Calculated properties

Crystal  Symmetry  System  observed  Theory  Result
F2 Mg3 N2 Zn1  Imm2, No. 44  -  -  a hybrid's calculation of manganese's light (HSE06 ΔSCF on r2SCAN+U's structure, scaled to measurement)  Eem(Mn²⁺) 1.64 eV
CoNi2  P-3m1  -  -  r²SCAN  E_form 0.01 eV atom⁻¹
Ba4Fe6O12Te  I-43m  -  -  r2SCAN+U+rVV10  magnetization M 0.00 μB/atom
C2 Tl1 Zr3  P6₃/mmc, No. 194  -  -  r²SCAN  V/N 16.7 A^3/atom
(110)-oriented Be1 Mg1 Te3 Zn1 surface  Cc, No. 9  -  -  r²SCAN  surface formation energy 0.31 J m-2
Sb2 Ti1 Zn1 Zr4  I4/mcm, No. 140  -  -  r²SCAN  V/N 20.5 A^3/atom
Ba3 O7 Sn2  I4/mmm, No. 139  -  -  r2SCAN+rVV10  magnetization M 0.00 μB/atom
K1 La3 Te4  R-3m, No. 166  -  -  r2SCAN+rVV10  ρ_calc 5.59 g/cm3; decomposition energy (negative if stable) 6 meV per atom; cohesive energy 4.74 eV atom⁻¹; electronic density of states at the Fermi level N(EF) 0.46 per eV per atom
Tl2NbV5O16  P21/m  -  -  r²SCAN  ρ_calc 4.65 g/cm3; decomposition energy (negative if stable) 23 meV per atom; cohesive energy 5.69 eV atom⁻¹
monoclinic BaBiO3  C2/m  -  -  r2SCAN+rVV10  shear modulus μ 44 GPa; E-modulus 119 GPa
Bi2 Hf4 N3  R-3m, No. 166  -  -  r²SCAN  E_form -1.27 eV atom⁻¹
Al2 Co6 Ga7 Ir2  P-3m1, No. 164  -  -  PBEsol  ρ_calc 9.88 g/cm3; decomposition energy (negative if stable) 58 meV per atom; electronic density of states at the Fermi level N(EF) 0.31 per eV per atom
Ni2 Pt1 Rh1  P4/mmm, No. 123  Hᵢ defect  -  r²SCAN  single-atom hydrogen binding energy in the host 0.00 eV; partial atomic volume of a single added H atom 2.0 Å³; change in total magnetic moment of the cell on adding one H atom -0.73 μB; total moment difference M_tot(host) − M_tot(host + one H atom) 0.73 μB
Mg8WO4(SO4)7  Cmm2  -  -  r2SCAN0  calculated energy band gap 7.96 eV
RbKO  Pnma  -  -  r²SCAN  ρ_calc 3.66 g/cm3; decomposition energy (negative if stable) 7 meV per atom; cohesive energy 2.58 eV atom⁻¹
InBi  P4/nmm  -  -  r2SCAN+rVV10  sliding energy barrier 16.53 meV/Å²; interlayer slip barrier (harder-to-shear interface if there are two) 16.53 meV/Å²
(110)-oriented Mo2 P1 Ti1 surface  I-42m, No. 121  -  -  r²SCAN  workfunction 3.73 eV
trigonal yttrium oxysulfide  -  -  -  r²SCAN  V/N 16.4 A^3/atom
Sb2SeBr4  P1  -  -  r2SCAN+rVV10  V/N 31.9 A^3/atom
Al2 O7 V2  C2/c, No. 15  -  -  HSE06  E_form -2.78 eV atom⁻¹
C3 Na1 O6 Zr6  P-31m, No. 162  -  -  r²SCAN  ρ_calc 5.03 g/cm3; decomposition energy (negative if stable) 140 meV per atom; cohesive energy 7.06 eV atom⁻¹; electronic density of states at the Fermi level N(EF) 0.18 per eV per atom
O7 Si2 Tl2  C2/m, No. 12  -  -  HSE06  V/N 12.7 A^3/atom
Cu1 N1 Ta2  P6₃/mmc, No. 194  -  -  r²SCAN  bulk elastic modulus 225 GPa
Si3O3N2  Cc  -  -  r²SCAN  ρ_calc 2.75 g/cm3; decomposition energy (negative if stable) 16 meV per atom; cohesive energy 6.27 eV atom⁻¹
15R-zinc sulfide  -  -  volume = 19.85 Å³/atom (15-layer polytype, diffraction)  r²SCAN  V/N 19.6 A^3/atom
Al1 As3 Ga3 Sb1  P3m1, No. 156  -  -  r2SCAN+rVV10  magnetization M 0.00 μB/atom
Pb2BiTe3I  R3m  -  -  r2SCAN+rVV10  V/N 36.6 A^3/atom
C1 Pd1 Zr2  Cmcm, No. 63  -  -  PBEsol  V/N 15.6 A^3/atom
Sr2TeSe  R-3m  (10-14) surface  -  r²SCAN  surface formation energy 0.36 J m-2
Ba2 Ni1 O6 Pt1  P2₁/m, No. 11  -  -  r2SCAN+U  shear modulus μ 36 GPa; E-modulus 95 GPa
magnesium aluminate  P2₁/m, No. 11  -  MgAl2O4 (spinel, Fd-3m): formation enthalpy = -2299.9 kJ/mol  r²SCAN  E_form -3.19 eV atom⁻¹
Al2 Se4 Ta1  P-3m1, No. 164  -  -  r2SCAN+rVV10  E_exf per unit area 16.9 meV/Å²